First-principles data

When a WRh(101) slab (P4/mmm) (4.5 Å film) is calculated with r2SCAN meta-GGA, the average nearest-neighbour interatomic distance is 2.564 angstrom, the slab thickness between the outermost nuclei is 2.264 angstrom and the min. internuclear distance is 2.546 angstrom.

When CoNiAs (P-62m) is calculated with MACE-MPA-0 (machine-learned potential), the ΔHf is -0.17 eV per atom.

When a TaMoO4(110) slab (I41md) (4.9 Å film) is calculated with HSE06 hybrid DFT, the computed band gap Eg is 0.00 eV.

We ran DFT (PBEsol) on the Au_Sn defect in PbSn2HgTe4 (Pmmm) (1 in 8) and found that its substitution energy is 0.91 eV.

We ran DFT-LDA on the Zn_Ni defect in MnNiN2 (I-42d) (1 in 8) and found that its D(E) averaged from about 0.4 eV below to about 0.4 eV above EF is 0.691 states/eV per atom.

When SrCaLaFe3O9 (P3m1) is calculated with vdW-DF-C09, the magnetic moment is 0.65 Bohr magnetons per atom.

When VSn2O6 (C2/m) is calculated with r2SCAN meta-GGA, the density ρ is 6.017 g cm⁻³, the average nearest-neighbour interatomic distance is 1.975 angstrom, the cell parameter a is 14.53 angstrom, the cell parameter along the b axis is 3.134 angstrom, the unit-cell parameter c is 4.674 angstrom and the β (conventional cell) is 94.74 degrees.

We ran r2SCAN meta-GGA on Mg2BeRh5B2 (P4/mbm) and found that its D(E) averaged from about 0.4 eV below to about 0.4 eV above EF is 0.307 states/eV per atom.

When the (10-10) surface of SrNi3Ge2 (P63/mmc) (6.9 Å film) is calculated with r2SCAN meta-GGA, the average nearest-neighbour interatomic distance is 2.450 angstrom, the slab thickness between the outermost nuclei is 5.606 angstrom and the min. internuclear distance is 2.237 angstrom.

We ran HSE06 hybrid DFT on the S_O defect (site 8 of 8) in ordered Mg0.25Zn0.75WO4 (P2) (1 in 32) and found that its computed width of the largest electronic gap close to EF is 3.157 eV and its computed energy of the lowest unoccupied state relative to the highest occupied state is 3.157 eV.

When the O_P defect (site 2 of 3) in ordered AlP0.6As0.2Sb0.2 (R3m) (1 in 12) is calculated with HSE06 hybrid DFT, the computed energy of the lowest unoccupied state relative to the highest occupied state is 0.000 eV.

When the Nb_Ti defect (site 2 of 2) in Ti2MoAl5 (P4/mmm) (1 in 8) is calculated with r2SCAN+SOC, the substitution energy is 0.26 eV.

When the Sn_Si defect in NiSiP2 (P3m1) (11.1% Sn) is calculated with DFT (PBEsol) (remark: doubtful: this method may have relaxed the cell to another structure than the given one), the D(E) averaged from about 0.4 eV below to about 0.4 eV above EF is 0.355 states/eV per atom.

We ran HSE06 hybrid DFT on an atomically thin sheet of NiTa2F12 (P-1) (1 layer) and found that its maximum atom-resolved spin moment is 1.811 Bohr magnetons.

We ran r2SCAN meta-GGA on the (010) surface of Sn6SSe5 (C2/m) (6.3 Å film) and found that its work function is 4.29 eV.

We ran DFT-LDA on the Nb_Sb defect in Sb2Se2Te (R-3m) (1 in 14) (remark: doubtful: it includes the strain energy of another functional's geometry) and found that its substitution energy is -0.20 eV.

When the neutral V_W defect (site 2 of 2) in Hf2ZrW3C6 (C2/m) (24-atom cell, from the pure elements) is calculated with DFT (PBEsol), the E_f is 4.31 eV.

When a RuCu5(100) slab (C2/m) (7.7 Å film) is calculated with r2SCAN meta-GGA, the average nearest-neighbour interatomic distance is 2.476 angstrom, the slab thickness between the outermost nuclei is 6.233 angstrom and the min. internuclear distance is 2.452 angstrom.

When the neutral Pb_Cd defect (site 1 of 4) in PbCd2Te3 (P1) (36-atom cell, from the pure elements) is calculated with DFT (PBEsol), the E_f is 0.50 eV.

When a Ti2TaSn(110) slab (P4/mmm) (4.8 Å film) is calculated with DFT (PBEsol), the work function is 4.52 eV.

We ran r2SCAN meta-GGA on Y2Co3Ge (P63/mmc) and found that its cell parameter a is 5.217 angstrom, its unit-cell parameter c is 7.869 angstrom, its density ρ is 7.649 g cm⁻³, its average nearest-neighbour interatomic distance is 2.623 angstrom and its min. internuclear distance is 2.501 angstrom.

We ran DD-RSH-CAM on ordered Sn0.5Si0.5O2 (P63) and found that its computed band gap Eg is 8.19 eV.

We ran HISS on the Sn_Cu defect in CaCuO2 (P4/mmm) (8.33% Sn) and found that its D(E) averaged from about 0.4 eV below to about 0.4 eV above EF is 0.086 states/eV per atom.

We ran vdW-DF2 on the (001) surface of Pb2RuBiO6 (P21/c) (16.6 Å film) (remark: not the ground state; doubtful: it includes the strain energy of another functional's geometry) and found that its surface formation energy is 0.68 J/m2.

We ran TPSSh on Ge substituting for V in α-V2O5 (Pmmn) (1 in 8) and found that its computed width of the largest electronic gap close to EF is 2.268 eV, its computed energy of the lowest unoccupied state relative to the highest occupied state is 2.268 eV, its net μ_spin per cell is 1 Bohr magnetons and its maximum atom-resolved spin moment is 0.728 Bohr magnetons. When undoped V2O5 (orthorhombic layered (Pmmn)) is measured, the optical gap is 2.3 eV (single crystal, 300 K, transmission EELS).

When a PdAuIn2(110) slab (P4/mmm) (9.4 Å film) is calculated with DFT-LDA (remark: doubtful: it includes the strain energy of another functional's geometry), the surface formation energy is 0.99 J/m2.

We ran HSE06 hybrid DFT on ordered Mg0.4Hg0.6S0.2Se0.8 (Cm) and found that its threshold energy for strong absorption (10 per micrometer) is 2.291 eV, its optical reflectance for 589 nm light is 22.72 %, its refractive index at a wavelength of 589 nm is 2.749, its k at 589 nm is 0.417, its refractive index at a wavelength of 193 nm is 2.466 and its k at 193 nm is 1.345.

When ZnCd3Se4 (Amm2) is calculated with B1WC (remark: doubtful: it includes the strain energy of another functional's geometry), the mixing energy relative to ZnSe and CdSe in the P42/mnm structure is 12.53 meV atom⁻¹.

We ran r2SCAN+D3(BJ) on the Pd_Cu defect in AgCu2PS4 (Pmn21) (6.25% Pd) and found that its net μ_spin per cell is 1 Bohr magnetons and its maximum atom-resolved spin moment is 0.412 Bohr magnetons.

When a PbCO2Cl(110) slab (C2/m) (8.3 Å film) is calculated with HSE12s, the computed lowest direct band-gap energy E_dir is 4.818 eV.

When Co2NiIr2Al5 (Cm) is calculated with r2SCAN meta-GGA, the mean interatomic distance between nickel and its 8 nearest neighbouring atoms is 2.525 angstrom and the mean interatomic distance between iridium and its 8 nearest neighbouring atoms is 2.543 angstrom.

We ran HSE06 hybrid DFT on Pd13Sn2 (P-1) and found that its computed band gap Eg is 0.00 eV.